{"formula": "HgSeTe3Zn3", "sg": "P3m1", "case": "at a pressure of 3 GPa", "xc": "Stillinger-Weber (force field)", "volume [Å³/atom]": 26.7}
{"formula": "TeZn", "sg": "R3m", "xc": "DFT-PBEsol", "volume [Å³/atom]": 28.0, "experimental value": "TeZn (F-43m): volume = 28.22 Å³/atom (diffraction)"}
{"formula": "AgCuS6Ta2", "sg": "Cmmm", "xc": "DFT-PBEsol", "volume [Å³/atom]": 19.2}
{"formula": "alpha-Fe2O3", "case": "+1.5% equibiaxial strain in (0001)", "xc": "DFT-r2SCAN", "volume [Å³/atom]": 10.2, "experimental value": "unstrained Fe2O3 (R-3c): volume = 10.04 Å³/atom (diffraction)"}